Crystal & Symmetry & System & Functional & Remark & Result & experiment \\
\hline
BiIrF6 (bismuth iridium fluoride) & R-3, No. 148 & - & r2SCAN & doubtful & calculated band gap 2.07 eV & - \\
intermetallic Ca2CuRh3 & R-3m, No. 166 & - & AM05 & - & DOS near E_F (about ±0.2 eV) 1.005 states/eV per atom & - \\
WTiSi3C5 & P3m1, No. 156 & - & PBEsol & - & DOS near E_F (about ±0.2 eV) 0.343 states/eV per atom & - \\
intermetallic Au2Cu3 & R-3m, No. 166 & - & PBEsol & - & DOS near E_F (about ±0.2 eV) 0.302 states/eV per atom & - \\
U2SbN2 & P-3m1, No. 164 & - & HSE12 & - & DOS near E_F (about ±0.2 eV) 0.391 states/eV per atom; spin polarisation in the vicinity of the Fermi level 69.74 %; largest single-site spin moment (m_max) 1.445 μB & - \\
MgVO3 (magnesium vanadium oxide) & Cmcm, No. 63 & - & mTASK & - & largest single-site spin moment (m_max) 1.159 μB & - \\
IBr3 & P-1, No. 2 & at p = 3 GPa & HSE06+D3 & doubtful & CBM effective mass 0.28 m_0 & - \\
Cu2ZnPbS2Se2 & P1 & - & PBEsol & - & formation energy per atom -0.34 eV/atom & - \\
Hf2NiCu3AlGa & P3m1, No. 156 & at p = 7.5 GPa & HSE06 & - & DOS near E_F (about ±0.4 eV) 0.284 states/eV per atom & - \\
Ge2ZnO3 & P21/m, No. 11 & - & LAK & - & hole eff. mass (directional harmonic avg.) 0.932 m_0 & - \\
AgAlS2 & Ama2 & - & MS-PBEl & - & volume per atom 21.7 A^3/atom & AgAlS2 (P3m1): volume 18.14 Å³/atom (diffraction) \\
ordered Ga0.8Al0.2P & I-4m2, No. 119 & at p = 1.5 GPa & CHGNet 0.3.0 (machine-learned potential) & - & volume per atom 20.5 A^3/atom & - \\
intermetallic Pd6NiBi & P4/mmm, No. 123 & ε_[001] = +2%, uniaxial & WC & - & net magnetic moment μ 0.16 μB per atom & - \\
SnGe6Se3Te4 & R3m & - & rev-vdW-DF2 & - & volume per atom 26.2 A^3/atom & - \\
Sr2Ca2Bi2Se (strontium calcium bismuth selenide) & I4/mmm, No. 139 & - & OFR2 & - & hole eff. mass (directional harmonic avg.) 0.212 m_0; median energy of optical excitations 2.817 eV & - \\
Ag4Fe2Sn2Se7S & Pm & at 2 GPa & OFR2 & - & largest single-site spin moment (m_max) 3.197 μB & - \\